LaCu2Ge2 [I4/mmm], neutral La-on-Cu antisite, 25-atom cell, from the pure elements / PBE / formation energy: 2.43 eV
rhombohedral sodium bismuth sulfide(11-20) slab [R-3m], 16.3 Å film / HSE06@PBE / VBM depth below vacuum: 5.28 eV
Li3Zn [Fm-3m], Bi substituting for Zn, 1 in 8 / r2SCAN / electronic DOS in a window of about ±0.4 eV centered on the Fermi energy: 0.371 states/eV per atom
orthorhombic IrSbTe(100) slab [Pca2<sub>1</sub>], 9.6 Å film / PBEsol / average nearest-neighbour interatomic distance: 2.582 Å / film thickness measured between the outermost atomic centers: 7.984 Å / closest atom–atom distance: 2.539 Å
Mo2Fe, (001) film, about 13 Å thick ({110} on the underlying cubic axes), with W for the outermost Mo / PBE / electronic DOS in a window of about ±0.2 eV centered on the Fermi energy: 0.863 states/eV per atom / DOS spin polarization near E<sub>F</sub>: 8.10 % / largest local magnetic moment (spin contribution): 2.205 Bohr magnetons
In7GaAs8 [Pmm2], Se substituting for As (site 5 of 6), 1 in 16 / r2SCAN (remark: doubtful) / substitution energy: 0.13 eV
Zr [Fm-3m] / EAM (force field) / volume per atom: 23.3 Å^3/atom; vs measured: Zr (Im-3m): volume 23.72 Å³/atom (diffraction)
tetragonal SrCdSbF [P4/nmm] / PBEsol / average electron effective mass: 0.20 m0
rhombohedral ZnCdSn<sub>2</sub>O<sub>6</sub> [R3] / MACE-MPA-0 (machine-learned potential) / aggregate shear-wave velocity V<sub>S</sub>: 2.302 km s⁻¹ / θ<sub>D</sub> from elastic constants: 331.7 K
monoclinic B<sub>2</sub>NAs(010) slab [Cm], 5.6 Å film / PBE / E<sub>surf</sub>: -0.15 J m-2
M'-yttrium tantalate [P2/c] / HSE06@PBE / calculated electronic band gap: 5.94 eV; vs measured: optical gap 5.1 eV (at an unstated temperature, from absorption and luminescence, on a powder)
hexagonal manganese diboride [P6/mmm], neutral interstitial oxygen atom, 24-atom cell / WC / electronic DOS in a window of about ±0.4 eV centered on the Fermi energy: 0.380 states/eV per atom / DOS spin polarization near E<sub>F</sub>: 1.68 % / total spin magnetic moment of the cell: 0.955 Bohr magnetons
Ge2InSbTe5 [P3m1], neutral Ge vacancy (site 2 of 2), 36-atom cell / optB88-vdW (remark: doubtful: the average over energy may be far from the value at the Fermi level itself, and can even change the other way) / electronic DOS in a window of about ±0.4 eV centered on the Fermi energy: 0.345 states/eV per atom
trigonal TaSiC<sub>2</sub> [P3m1], arsenic at the carbon position (site 1 of 6), 1 in 24 / PBE / substitution energy: 1.49 eV
rutile vanadium dioxide(001) slab, 4.2 Å film / PBE (remark: doubtful: it includes the strain energy of another functional's geometry) / E<sub>surf</sub>: 1.43 J m-2
Cu2O [Pn-3m], F substituting for O, 25% F / PBE / average distance from the dopant site to its 4 nearest neighbors: 2.245 Å / ΔV<sub>atom</sub>/V<sub>atom</sub>: -2.905 %